Calculated properties

The (11-20) surface of SrPdF6 in R-3m (7.3 Å film) was studied in r²SCAN, where its valence band maximum below the vacuum level equals 9.01 eV. Within r2SCAN+D3(BJ), a neutral Sn vacancy in SnZnSe2 in P63mc (32-atom cell, from the pure elements) is found to have a formation energy of 1.96 eV. Mg incorporated on the Mn sublattice in Ba₃Mn₂WO₉ in P3̄m1 (1 out of 4) was studied in HSE06, where its theoretical widest band gap in the vicinity of the Fermi level equals 0.623 eV, its theoretical energy gap between occupied and unoccupied states equals 0.623 eV, its total spin moment m_s of the cell equals 11 μ_B and its highest spin moment of any atom equals 3.961 μ_B. Within GGA-PBEsol, the ZrMnP (010) surface in Pnma (7.2 Å thin film) is found to have a mean nearest-neighbour distance of 2.426 Å, an extent of the slab's atomic coordinates along the surface normal of 5.467 Å and a minimum distance between any two atoms of 2.328 Å. the α-LiIO₃ (101̄0) surface (4.7 Å thin film) was studied in HSE06@PBE, where its theoretical energy band gap equals 5.89 eV. In experiments on bulk LiIO3 (P63), the band gap is 4.0 eV (room-temperature experimental gap). Within PET-OMat-S (machine-learned potential), Zr₆AuAg in I4/mmm is found to have a compression modulus of 100 GPa. Sb substituting for Se (5-fold site) in RbKFe2Se4 in C2 (1 in 16) was studied in HSE06, where its theoretical energy gap between occupied and unoccupied states equals 0.942 eV, its total spin moment m_s of the cell equals 1 μ_B and its highest spin moment of any atom equals 3.735 μ_B. Si substituting for S in zinc-blende ZnS in F-43m (1 in 16) was studied in BEEF-vdW, where its total spin moment m_s of the cell equals 1.997 μ_B and its highest spin moment of any atom equals 0.364 μ_B.